Simulation summary

Q: What does r²SCAN give for orthorhombic MnCoSi?
A: The bulk modulus is 168 GPa.

Task: estimate the r2SCAN+rVV10 result for tetragonal BaBe2N2 [I4/mcm, No. 140].
Answer: bulk modulus 107 GPa

Task: estimate the r²SCAN result for AlF3 [Cmmm].
Answer: bulk modulus 114 GPa
As measured, AlF3 (R-3c) has a bulk modulus of 53.06 GPa (powder, 295 K, diamond-anvil X-ray diffraction).

Task: estimate the r²SCAN result for hexagonal La2IrAs2 [P63/mmc, No. 194].
Answer: bulk modulus 97 GPa

Q: What does r²SCAN give for hexagonal YPdSb [P63mc, No. 186]?
A: The bulk modulus is 93 GPa.

Task: estimate the r²SCAN result for rhombohedral ZrNi3Au2 [R3m, No. 160].
Answer: bulk modulus 191 GPa

Q: What does r²SCAN give for hexagonal LuTa2VB8 [P6/mmm, No. 191]?
A: The bulk modulus is 271 GPa.

Q: What does r²SCAN give for rhombohedral LaAu5Sb2 [R3, No. 146]?
A: The bulk modulus is 83 GPa.

Task: estimate the r2SCAN+rVV10 result for orthorhombic PdF4 [Fdd2, No. 43].
Answer: bulk modulus 47 GPa

Task: estimate the r²SCAN result for NiZrS2 [C2/m].
Answer: bulk modulus 100 GPa

Q: What does r²SCAN give for orthorhombic MoRuSi [Pnma, No. 62]?
A: The bulk modulus is 268 GPa.

Q: What does r²SCAN give for rhombohedral AgTaWO6 [R3, No. 146]?
A: The bulk modulus is 140 GPa.

Q: What does r²SCAN give for tetragonal EuRhH2 [P4/mmm, No. 123]?
A: The bulk modulus is 94 GPa.

Task: estimate the r²SCAN result for orthorhombic ScF3 [Pnma, No. 62].
Answer: bulk modulus 94 GPa
When ScF3 (Pm-3m) is measured, the bulk modulus is 60 GPa (powder, high-pressure diffraction in silicone oil).

Task: estimate the r²SCAN result for tetragonal ScMoGe [I4/mmm, No. 139].
Answer: bulk modulus 136 GPa

Q: What does r²SCAN give for NaRu2As2 [I4/mmm]?
A: The bulk modulus is 80 GPa.